Computed values

| crystal | space group | case | experiment | theory | atomic volume [A^3/atom] |
|---|---|---|---|---|---|
| C6Ni21Sb2 | No. 225 | - | - | GGA-PBE | 10 |
| rock-salt TiC | Fm-3m | - | volume 10.13 Å³/atom (diffraction) | GGA-PBE | 10 |
| Pd2Si | P-62m | at 5 GPa | Pd2Si (P-62m) at ambient pressure: volume 13.94 Å³/atom (diffraction) | GGA-PBEsol | 14 |
| GaP2Sb | No. 156 | 6 GPa | - | GGA-PBE | 23 |
| CdSeTeZn | No. 156 | (11-20) in-plane biaxial strain of +2.25% | - | DFT-LDA | 28 |
| N4NbTa2V | No. 156 | 4.5 GPa | - | GGA-PBE | 12 |
| PtZnZr4 | No. 12 | uniaxial [100] strain of +2% | - | PET-OMat-S (machine-learned potential) | 20 |
| AlB7N8 | No. 8 | 4 GPa | - | PBE+D3(BJ) | 9 |
| bismuth orthophosphate | No. 63 | 3 GPa | BiPO4 (P21/m) at ambient pressure: volume 13.44 Å³/atom (diffraction) | GGA-PBEsol | 13 |
| Bi6NaY | No. 123 | 6 GPa | - | GGA-PBEsol | 26 |
| AsNa3Se3 | No. 198 | (001) in-plane biaxial strain of -2.4% | - | PET-MAD-S 1.6 (machine-learned potential) | 24 |
| FSbW | No. 187 | 1 GPa | - | rev-vdW-DF2 | 18 |
| calcium difluoride | No. 225 | - | volume 13.58 Å³/atom (diffraction) | GGA-PBEsol | 13 |
| C4Si2TaW | No. 156 | (0001) in-plane biaxial strain of -1.6% | - | r2SCAN meta-GGA | 12 |
| HfO7Sc2Zr | No. 36 | - | - | SevenNet-0+D3(BJ) (machine-learned potential) | 13 |
| ordered In0.5Ga0.5N | No. 8 | uniaxial [001] strain of +1.5% | - | GFN1-xTB (tight binding) | 15 |